Q: What does HSE06 hybrid DFT give for tetragonal SrCaMn$_2$Bi$_2$H$_2$ [P4mm, no. 99]?
A: The volume per atom is 22 Å^3/atom.

Q: What does HSE06 hybrid DFT give for C5A3 (Ca$_5$Al$_6$O$_{14}$)?
A: The theoretical band gap E$_g$ is 6.0 eV.

Task: estimate the r2SCAN meta-GGA result for tetragonal BaRu$_2$B$_2$ [I4/mmm, no. 139].
Answer: formation energy per atom -0.4 eV atom⁻¹

Q: What does HSE06 hybrid DFT give for tetragonal Ag$_2$CuAsS$_4$ [I$\bar{4}$, no. 82]?
A: The magnetization M is 0.0 μB per atom.

Task: estimate the r2SCAN meta-GGA result for the (100) surface of cubic SrVO3 [Pm-3m].
Answer: surface energy per unit area 1.3 J/m2

Task: estimate the r2SCAN meta-GGA result for tetragonal Mg$_3$Ta$_3$W$_2$Au$_4$ [P4mm, no. 99].
Answer: magnetization M 0.0 μB per atom

Task: estimate the r²SCAN+rVV10, from the optical spectrum result for In4SbTe3 [Pm-3m].
Answer: plasma frequency of the conduction electrons 6.16 eV

Q: What does Boltzmann equation in r²SCAN+rVV10 give for SbSiTe3 [R-3] (temperature: 300) (remark: relaxed again to a c axis 7% shorter than its try's)?
A: The mean κ$_{lat}$ at room temperature obtained by solving the phonon Boltzmann equation with r2SCAN force constants is 2.05 W/m·K, the 300 K lattice thermal conductivity (LTC) in the lowest-κ direction from r2SCAN Boltzmann transport calculations is 0.76 W/m·K, the ratio of maximum to minimum directional lattice thermal conductivity at room temperature from the Boltzmann transport equation with the r2SCAN functional is 3.58, the mean phonon Γ/ω at room temperature (r2SCAN BTE) is 1.59 % and the ratio of coherence conductivity κ$_c$ to total lattice thermal conductivity κ$_L$ at room temperature (BTE with the r2SCAN functional) is 5.02 %.
In the lab, it shows a thermal conductivity of 1 W/(m K) (polycrystal, 310 K, less the electrons' part).

Task: estimate the r²SCAN+rVV10 result for trigonal Zn$_4$GeTe$_5$ [P3m1, no. 156].
Answer: magnetization M 0.0 μB per atom

Task: estimate the r2SCAN meta-GGA result for monoclinic Sn$_3$Ge$_5$Si$_2$O$_{20}$ [P2, no. 3].
Answer: mass per unit volume 6.21 g/cm^3, decomposition energy (negative if stable) 52 meV per atom and cohesive energy per atom 5.20 eV atom⁻¹

Task: estimate the r²SCAN, intrinsic part, bands filled at 300 K result for Sc2SnSbTe2 [P-4m2].
Answer: spin Hall conductivity (r2SCAN) -17 ħ/e S/cm and σ$_{SH}$ (r2SCAN, spin ∥ spin current) 230 ħ/e S/cm

Task: estimate the HSE06 hybrid DFT result for rhombohedral K$_2$MgNb$_4$O$_8$ [R$\bar{3}$m, no. 166].
Answer: theoretical min. direct gap 2.39 eV, mass per unit volume 5.46 g/cm^3 and decomposition energy (negative if stable) 82 meV per atom